Computed values

C3H3BrN2O3 [P21/m] / HSE06+D3 / lattice constant a 6.838 Å / lattice constant b 6.384 Å / lattice constant c 7.030 Å / density 2.203 g/cm³ / mean distance to the nearest neighbour 1.270 Å / β of the conventional cell 106.7 °
BaSrBi₄O₁₂ [C2/m], +1.6% biaxial strain in the (001) plane / DFT (r2SCAN) / lattice constant a 12.66 Å / lattice constant b 9.869 Å / lattice constant c 5.539 Å / density 6.771 g/cm³ / mean distance to the nearest neighbour 2.175 Å / shortest distance from Bi to its first shell of neighbours 2.109 Å
FeCoPtNi [P2/m], +1% biaxial strain in the (100) plane / DFT-PBEsol / lattice constant a 4.321 Å / lattice constant b 2.660 Å / lattice constant c 4.445 Å / density 12.59 g/cm³ / mean distance to the nearest neighbour 2.537 Å / shortest distance from Co to its first shell of neighbours 2.537 Å
Pt₅CuP [P4/mmm], +1.5% biaxial strain in the (001) plane / DFT (r2SCAN) / lattice constant a 3.930 Å / lattice constant c 6.823 Å / density 16.86 g/cm³ / mean distance to the nearest neighbour 2.534 Å / shortest distance from Cu to its first shell of neighbours 2.779 Å / longest distance from Cu to its first shell of neighbours 2.784 Å
Fe2Rh5Pt [I4/mmm], +3% biaxial strain in the (001) plane / DFT (r2SCAN) / lattice constant a 5.535 Å / lattice constant c 7.332 Å / density 12.14 g/cm³ / mean distance to the nearest neighbour 2.681 Å / shortest distance from Rh to its first shell of neighbours 2.681 Å / longest distance from Rh to its first shell of neighbours 2.768 Å
Ta₄RuCo₇ [P2/m], +2.4% biaxial strain in the (001) plane / DFT-PBEsol / lattice constant a 4.885 Å / lattice constant b 4.830 Å / lattice constant c 6.560 Å / density 13.28 g/cm³ / mean distance to the nearest neighbour 2.470 Å / shortest distance from Co to its first shell of neighbours 2.340 Å
CoPtPdSi₃ [P4mm], at 20 GPa / DFT (r2SCAN) / lattice constant a 2.809 Å / lattice constant c 9.013 Å / density 10.38 g/cm³ / mean distance to the nearest neighbour 2.452 Å / shortest distance from Co to its first shell of neighbours 2.339 Å / longest distance from Co to its first shell of neighbours 2.350 Å
Y2BiSbO6 [R3] / DFT (r2SCAN) / lattice constant a 6.195 Å / density 5.776 g/cm³
Sc₃TeS₂ [P3̄m1] / r2SCAN+D3(BJ) / lattice constant a 3.759 Å / lattice constant c 21.89 Å / density 4.049 g/cm³ / mean distance to the nearest neighbour 2.671 Å / shortest distance from Te to its first shell of neighbours 2.873 Å / longest distance from Te to its first shell of neighbours 2.941 Å
Mn₂AlB₂ MAB phase, -2% uniaxial strain along [001] / DFT-PBEsol / lattice constant a 2.877 Å / lattice constant b 11.04 Å / lattice constant c 2.742 Å / density 6.041 g/cm³ / mean distance to the nearest neighbour 1.990 Å / shortest distance from Mn to its first shell of neighbours 2.100 Å [experiment: Mn2AlB2 (orthorhombic Fe2AlB2-type MAB phase, Cmmm): a = 2.919, b = 11.06, c = 2.901 Å (ceramic, XRD Rietveld refinement, on the paper's own axes)]
Sc2Pd4ZnIn [R-3m] / DFT (r2SCAN) / lattice constant a 4.548 Å / lattice constant c 22.36 Å / density 8.655 g/cm³ / mean distance to the nearest neighbour 2.716 Å / shortest distance from Zn to its first shell of neighbours 2.695 Å / longest distance from Zn to its first shell of neighbours 2.769 Å
HBr phase III [Cmc21], -2.4% biaxial strain in the (001) plane / r2SCAN+D3(BJ) (remark: doubtful) / lattice constant a 6.051 Å / lattice constant c 5.489 Å [experiment: HBr (Cmc21): a = 6.12, b = 5.44, c = 5.614 Å (diffraction, on the paper's own axes)]
Cu₂CdGeTe₄ [Fmm2] / DFT (r2SCAN) / lattice constant a 8.742 Å / lattice constant b 8.746 Å / lattice constant c 12.00 Å / density 5.955 g/cm³ / mean distance to the nearest neighbour 2.614 Å [experiment: Cu2CdGeTe4 (tetragonal, I-42m): density = 6.05 g/cm³]
Pb₂ZnSnTe₄ [P4/mmm], at 1.5 GPa / DFT (r2SCAN) / lattice constant a 4.453 Å / lattice constant c 12.42 Å / density 7.475 g/cm³ / mean distance to the nearest neighbour 3.005 Å / shortest distance from Pb to its first shell of neighbours 3.038 Å / longest distance from Pb to its first shell of neighbours 3.173 Å
CaFe₃O₄ [Pm3̄m], spins parallel / DFT-PBEsol / lattice constant a 4.376 Å / density 5.384 g/cm³ / mean distance to the nearest neighbour 2.188 Å
ZrTi4Ir [C2/m], +0.75% biaxial strain in the (001) plane / DFT (r2SCAN) / lattice constant a 9.886 Å / lattice constant b 4.561 Å / lattice constant c 5.577 Å / density 7.538 g/cm³ / mean distance to the nearest neighbour 2.664 Å / shortest distance from Zr to its first shell of neighbours 2.788 Å
Au₅Zn₃ [P4/mmm], at 20 GPa / DFT (r2SCAN) (remark: doubtful) / lattice constant a 3.077 Å / lattice constant c 12.21 Å / longest distance from Au to its first shell of neighbours 3.212 Å
SnGe4Se5 [Immm], -2% uniaxial strain along [001] / DFT (r2SCAN) / lattice constant a 4.061 Å / lattice constant b 5.714 Å / lattice constant c 19.81 Å / density 5.809 g/cm³ / mean distance to the nearest neighbour 2.787 Å / shortest distance from Se to its first shell of neighbours 2.762 Å
Ga₆AlN₃As₄ [Imm2] / DFT (r2SCAN) / lattice constant a 3.685 Å / lattice constant b 3.688 Å / lattice constant c 35.48 Å / density 5.421 g/cm³ / mean distance to the nearest neighbour 2.203 Å / shortest distance from As to its first shell of neighbours 2.375 Å
Cu₂ZnSiSe₄ [Pmn2₁], at 1.5 GPa / DFT (r2SCAN) / lattice constant a 7.686 Å / lattice constant b 6.722 Å / lattice constant c 6.415 Å / density 5.375 g/cm³ / mean distance to the nearest neighbour 2.328 Å / shortest distance from Zn to its first shell of neighbours 2.421 Å [experiment: Cu2ZnSiSe4 (Pmn21): a = 7.83, b = 6.737, c = 6.449 Å (295 K, X-ray powder diffraction, on the paper's own axes); Cu2ZnSiSe4 (orthorhombic, Pmn21) at ambient pressure: density = 5.25 g/cm³ (calculated from lattice parameters)]
Mg₂HfZrRh₂Ga₂ [P4̄m2], P-4m2 order with 33% unlike pairs / DFT (r2SCAN) / lattice constant a 4.684 Å / lattice constant c 6.442 Å / density 7.795 g/cm³ / mean distance to the nearest neighbour 2.747 Å
RuCoNiSi₆ [Imm2], at 6 GPa / DFT (r2SCAN) / lattice constant a 3.738 Å / lattice constant b 5.513 Å / lattice constant c 11.35 Å / density 5.497 g/cm³ / mean distance to the nearest neighbour 2.297 Å / shortest distance from Si to its first shell of neighbours 2.279 Å
LiSmPd₂P₂ [P3̄m1], -1.2% uniaxial strain along [1-100] / DFT-PBEsol / lattice constant a 4.069 Å / lattice constant c 6.613 Å / density 7.503 g/cm³ / mean distance to the nearest neighbour 2.517 Å / shortest distance from Pd to its first shell of neighbours 2.392 Å / longest distance from Pd to its first shell of neighbours 2.584 Å
HgZnSSe [R3m] / DFT-PBEsol / lattice constant a 4.033 Å / lattice constant c 20.28 Å / density 6.574 g/cm³ / mean distance to the nearest neighbour 2.442 Å / shortest distance from Hg to its first shell of neighbours 2.506 Å / longest distance from Hg to its first shell of neighbours 2.613 Å